Simulation summary

Calculations on Ag1 Ga1 Mg2 Te4 (space group I-42m) with r2SCAN+rVV10, harmonic yield a r2SCAN+vdW rms vibrational amplitude of Te per Cartesian direction at 298 K of 0.1279 angstrom.
Calculations on Li1 Tl1 (space group Fd-3m) with DFT (r2SCAN) yield a volume per atom of 21.8 A^3/atom. Experimentally, Li1 Tl1 (Pm-3m) has a volume of 20.32 Å³/atom (diffraction).
Calculations on Au1 Rb1 S1 (space group Cmcm) with r2SCAN+rVV10 yield a bulk elastic modulus of 21 GPa.
With DFT-PBEsol, we obtain for Co2 Y2 Zn1 (space group Immm) (remark: the magnetic order is undecided) a maximum local moment m_max of 0.30 μB, a μ_0M_s of 0.00 T, a magnitude of the spin polarization at the Fermi level of 0.00 % and an energy gain of the FM state over the most stable alternative spin configuration of -2 meV per magnetic atom.
With r2SCAN with the coupling to phonons, we obtain for C2 Si1 Ta4 (space group Cmcm) a r2SCAN Sommerfeld coefficient of 7.43 mJ/(mol K²).
Calculations on BaGe6N8 (space group Imm2) with DFT (r2SCAN) yield a bulk elastic modulus of 131 GPa.
Calculations on a (041) slab of Nb1 Te5 (space group Cmcm) with r2SCAN+rVV10 yield a surface energy γ of 0.20 J m-2.
Calculations on As2 Ni5 Sn1 (space group Immm) with DFT (r2SCAN) yield an elastic shear modulus of 56 GPa and a Young's modulus (Y) of 151 GPa.
Calculations on Ca4 Se3 (space group R-3m) with r2SCAN+rVV10 yield an elastic shear modulus of 25 GPa and a Young's modulus (Y) of 63 GPa.
Calculations on Sb3 Sc3 Zr2 (space group P63/mcm) with DFT (r2SCAN) yield a magnetization M of 0.00 Bohr magnetons per atom.
With Boltzmann equation in r2SCAN, we obtain for rhodium diarsenide (space group P21/c) a wave-like tunneling fraction of the lattice thermal conductivity at 300 K from the Boltzmann transport equation with r2SCAN of 0.34 %, a κph anisotropy (most conductive over least conductive direction) at T = 300 K in r2SCAN of 1.21, a r2SCAN phonon thermal conductivity κph in the direction of poorest heat conduction at 300 K of 25.18 W m-1 K-1, a mean relative phonon linewidth at 300 K (r2SCAN) of 0.2 % and a directionally averaged lattice thermal conductivity κL at 300 K from the r2SCAN phonon BTE of 28.54 W m-1 K-1.
With hybrid DFT (HSE06), we obtain for ordered CdTe0.5Se0.5 (space group R3m) (temperature: 300) a phonon thermal conductivity in the direction of highest conductivity at 300 K from HSE06 Boltzmann transport calculations of 5.29 W m-1 K-1, an average isotopically pure lattice thermal conductivity at 300 K (BTE, HSE06) of 5.29 W m-1 K-1, a 4ph share of the total scattering rate of heat-carrying phonons at 300 K (HSE06 phonon BTE) of 22.5 %, a phonon mean-free-path at a normalised accumulated thermal conductivity of 0.5 at 300 K (Peierls–Boltzmann equation, HSE06) of 183.4 nm, a 300 K lattice thermal conductivity (LTC) along a from the Peierls–Boltzmann equation using HSE06 of 5.29 W m-1 K-1 and a HSE06-BTE κl ∥ b at 300 K of 5.29 W m-1 K-1.
With DFT (r2SCAN), we obtain for Cd2 Cu1 Hf1 (space group I4/mmm) an elastic shear modulus of 44 GPa and a Young's modulus (Y) of 116 GPa.
With strained cells' levels (r2SCAN, without spin-orbit coupling), we obtain for wurtzite cadmium selenide a deformation potential constant E1 for electrons of 4.1 eV.
Calculations on Ge1 Te1 Zr2 (space group P63/mmc) (nonmagnetic calculation) with DFT (r2SCAN) yield a volume per atom of 22.7 A^3/atom.
With DFT (r2SCAN), we obtain for ordered Hf0.25Ti0.75 (space group P63/mmc) a magnetization M of 0.00 Bohr magnetons per atom.